RPBE gives C15 Cu2Mg (at 15 gigapascals) a volume per atom of 13 Å3/atom. Experiment gives Cu2Mg (Fd-3m) at ambient pressure a volume of 14.42 Å³/atom (diffraction).

GGA-PBEsol predicts that Ga2La (space group P6/mmm) (+1.5% (0001) biaxial strain, out-of-plane dimension fixed) has an electronic DOS in a window of about ±0.2 eV centered on the Fermi energy of 0.558 states/eV per atom, a ⟨v_F⟩ of 4.559 10⁵ m/s, a total energy per atom referenced to zero strain of 6.445 meV per atom and an average in-plane normal stress (+ tensile, − compressive) of 2.929 GPa.